Computed values

| Crystal | Space group | Case | Method | Remark | Result | experiment |
|---|---|---|---|---|---|---|
| TaNb2Mo2 | Cmcm | (010) facet | r²SCAN | - | surface energy σ 2.61 J/m^2 | - |
| L12 FePd3 | - | - | r²SCAN | - | magnetic moment per atom 1.11 μ_B/atom | saturation moment per atom = 1.1 μB (Cu3Au type, atomically ordered, low temperature) |
| Ruddlesden–Popper NaNdTiO4 | P4/nmm | - | HSE06 | - | crystal density 5.16 g/cc; formation energy with respect to competing phases 13 meV/atom | - |
| high-pressure orthorhombic FeP4 | - | - | r2SCAN+rVV10 | no self-trapped carrier was found | hole self-trapping energy 0.00 eV | - |
| AcBi16Sc15O48 | R3 | - | r2SCANh | - | cell volume per atom 14.1 A^3/atom | - |
| La2PSe | R-3m | - | r2SCAN+rVV10 | - | crystal density 5.77 g/cc; formation energy with respect to competing phases -12 meV/atom; cohesive energy E_c 5.80 eV/atom; N(E_F) 0.39 per eV per atom | - |
| CuPSe | Pnma | (010) surface | r²SCAN | - | surface energy σ 0.41 J/m^2 | - |
| C14 Laves phase KAg2 | - | - | r²SCAN | - | ΔH_f 0.01 eV/atom | - |
| Ho2AuZn16 | R3m | - | r²SCAN | - | crystal density 8.87 g/cc; formation energy with respect to competing phases -4 meV/atom; N(E_F) 0.26 per eV per atom | - |
| CdGa4Sb4Se | R3m | - | HSE06+D3 | - | ΔH_f -0.28 eV/atom | - |
| RuBe8Sn3Si4P16 | I-4 | - | r²SCAN | - | crystal density 3.30 g/cc; formation energy with respect to competing phases 80 meV/atom; cohesive energy E_c 4.06 eV/atom | - |
| Sc3SbS | Pnma | - | r2SCAN+rVV10 | - | cell volume per atom 20.6 A^3/atom | - |
| Ba3(PSe4)(PO4) | P-1 | - | r²SCAN | - | calculated bandgap 1.76 eV | - |
| K4SrI6 | R-3c | - | r2SCAN+rVV10 | - | cell volume per atom 43.0 A^3/atom | - |
| FeSi-type RuSi | - | - | DD-RSH-CAM with spin-orbit coupling | - | calculated bandgap 0.40 eV | band gap = 0.31 eV (activated resistivity) |
| YCu4Zn2 | I4/mmm | - | PBEsol | - | ΔH_f -0.23 eV/atom | - |
| Sc2Si2O7 | P21/c | - | r2SCAN+rVV10 | - | cell volume per atom 11.5 A^3/atom | Sc2Si2O7 (C2/m): volume = 11.47 Å³/atom (diffraction) |
| InCrO3 | R3c | (11-20) facet, on: cation | r²SCAN | with the H2O split | energy change upon H2O adsorption on a metal or metalloid ion -1.89 eV; adsorption energy difference (H2O minus NH3) at a metal or metalloid cation site -0.41 eV | - |
| Ni2TaAl | Fm-3m | face: (1 1 1) | r²SCAN | - | minimum surface energy among terminations of the (111) plane 1.96 J/m^2; (111) work function for the energetically most favorable termination 4.22 eV | - |
| CsCdP | P4/nmm | - | HSE06 | - | calculated lowest direct bandgap 1.14 eV; bandgap calculated with spin–orbit coupling (SOC) 1.06 eV | - |
| Sc2InSe | P63/mmc | - | r2SCAN+rVV10 | - | shear modulus 44 GPa; elastic modulus 110 GPa | - |
| Al7Ru8IrO32 | P-1 | - | r²SCAN | - | crystal density 5.96 g/cc; formation energy with respect to competing phases 14 meV/atom; cohesive energy E_c 5.48 eV/atom | - |
| LiInO2 | R-3m | - | HSE06 | - | calculated lowest direct bandgap 4.15 eV; bandgap calculated with spin–orbit coupling (SOC) 4.01 eV | LiInO2 (I41/amd): optical gap = 4.0 eV (from a Tauc plot, at an unstated temperature, by diffuse reflectance, on a powder) |
| Hf3Zr2Ge3 | P63/mcm | - | r²SCAN | - | ΔH_f -0.79 eV/atom | - |
| Zn2NCl | Pna21 | - | r²SCAN | - | cell volume per atom 16.9 A^3/atom | - |
| Sm2Rh3Ge | R-3m | (01-15) surface | r²SCAN | - | surface energy σ 1.54 J/m^2 | - |
| SnXe7I8F56 | C2/m | - | r2SCAN+rVV10 | - | cell volume per atom 16.1 A^3/atom | - |
| CaZn(CO3)2 | R-3 | neutral Vac_O center | r²SCAN | - | M_tot(with vacancy) − M_tot(pristine) 0.00 Bohr magnetons | - |
| Ta2W2O11 | R-3m | - | QSGW with the vertex | - | fundamental gap from vertex-corrected quasiparticle self-consistent GW 5.51 eV; lowest direct QP bandgap (QSGW incl. vertex correction) 5.53 eV | - |
| Sr3MgSn3 | C2/m | - | r²SCAN | - | magnetic moment per atom 0.00 μ_B/atom | - |
| Ba2Pd5Sn3 | Ibam | (010) facet | r²SCAN | - | surface energy σ 0.77 J/m^2 | - |
| Sr2MnCl6 | P21/c | - | r2SCAN+U+rVV10 | - | calculated bandgap 4.36 eV | - |